Calculated properties

CeRu₄Sb₁₂ (Im3̄) / revPBE / theoretical band gap: 0.11 eV; vs experiment: optical gap = 0.05 eV (charge hybridization gap, metallic conduction, low temperature, optical conductivity)
SbSeI (antimony selenoiodide) (Pnma) / revPBE (remark: it relaxed far from the starting structure) / lattice constant a: 12.150 Å / lattice constant b: 4.283 Å / lattice constant c: 12.666 Å; vs experiment: a = 8.698, b = 4.127, c = 10.412 Å (diffraction, on the paper's own axes)
rock-salt LaTe (Fm-3m) / HSEsol / volume: 32.7 Å³ per atom; vs experiment: volume = 32.91 Å³/atom (diffraction)
rock salt cesium fluoride / HSE06 / formation energy: -2.70 eV per atom; vs experiment: formation enthalpy = -132.3 kcal/mol (298 K)
α-arsenic telluride / revTPSS / elastic constant C33: 39.4 GPa / elastic constant C44: 37.3 GPa / elastic constant C66: 13.2 GPa
BaTi₅O₁₁ (barium pentatitanate) (P2₁/c) / revPBE+D3 (remark: of the electrons alone, at long wavelengths) / refractive index: 2.43 / birefringence: 0.0743
FeV₂O₄ (Fd3̄m) / optB88-vdW / magnetic moment: 0.00 μB per atom; vs experiment: saturation moment per atom = 0.151 μB (spinel, 4 K)
Cs₂CrO₄ (cesium chromate) (Pnma) / PBE0 / theoretical band gap: 5.57 eV
Ca₂InNbO₆ (P2₁/c) / HSE06 / static dielectric constant: 28.5; vs experiment: Ca(In0.5Nb0.5)O3 (alloy, perovskite): static permittivity = 30 (ceramic, microwave frequency)
Th3P4-type Nd₃Te₄, cell and ions relaxed in r2SCAN+rVV10 / TASK (remark: 4f levels left out) / theoretical band gap: 0.00 eV
L12 NbRh₃ / HSE06 / lattice constant a: 3.845 Å; vs experiment: a = 3.865 Å (L1_2)
orthorhombic chrome carbide / revPBE+D3 / magnetic moment: 0.00 μB per atom
Sr₂CuO₂Cl₂ (strontium copper oxychloride) (I4/mmm), geometry: r2SCAN / r2SCAN with independent particles and HSE06's gap, at long wavelengths / refractive index: 1.97 / birefringence: 0.254
CaZnOS (P63mc), on the r2SCAN structure / mBJ / theoretical least direct gap: 4.52 eV; vs experiment: band gap = 4.27 eV (powder, diffuse reflectance)
alpha-silver gallium oxide (R3̄m) / r2SCAN+D4 / volume: 11.8 Å³ per atom; vs experiment: AgGaO2 (Pna21): volume = 13.59 Å³/atom (293 K, diffraction)
defect stannite HgIn₂Te₄ / r2SCAN+D4 / lattice constant a: 6.234 Å / lattice constant c: 12.729 Å; vs experiment: a = 6.186, c = 12.37 Å (defect stannite)